Benchmark for ε-HfH2 (I4/mmm)

Lattice constant a
- calculated, PBE: 3.493 Å
- calculated, PBEsol: 3.466 Å
- calculated, r2SCAN: 3.457 Å
- lab: 3.478 Å (diffraction)
- lab: 3.461 Å (diffraction)

Volume
- calculated, PET-OMAD-S (machine-learned potential): 8.483 Å³/atom
- calculated, PBE: 8.695 Å³/atom
- calculated, LDA: 8.289 Å³/atom
- calculated, RPBE: 8.95 Å³/atom
- calculated, OFR2: 8.448 Å³/atom
- calculated, rev-vdW-DF2: 8.595 Å³/atom
- calculated, LAK: 8.798 Å³/atom
- calculated, PBEsol: 8.463 Å³/atom
- calculated, r2SCAN: 8.615 Å³/atom
- calculated, optB88-vdW: 8.498 Å³/atom
- calculated, SevenNet-l3i5 (machine-learned potential): 8.682 Å³/atom
- calculated, PET-OMat-S (machine-learned potential): 8.709 Å³/atom
- calculated, PBE+SOC: 8.737 Å³/atom
- lab: 8.79 Å³/atom (diffraction)
- lab: 8.77 Å³/atom (diffraction)

Formation energy
- calculated, SevenNet-l3i5 (machine-learned potential): -0.476 eV/atom
- calculated, PET-OMat-S (machine-learned potential): -0.505 eV/atom
- calculated, PBE: -0.497 eV/atom
- calculated, rev-vdW-DF2: -0.513 eV/atom
- calculated, PBEsol: -0.591 eV/atom
- calculated, LDA: -0.774 eV/atom
- calculated, r2SCAN: -0.534 eV/atom
- lab: -132 kJ/mol, or -0.456 eV/atom (formation enthalpy)
- lab: -133 kJ/mol, or -0.459 eV/atom (formation enthalpy, 298 K)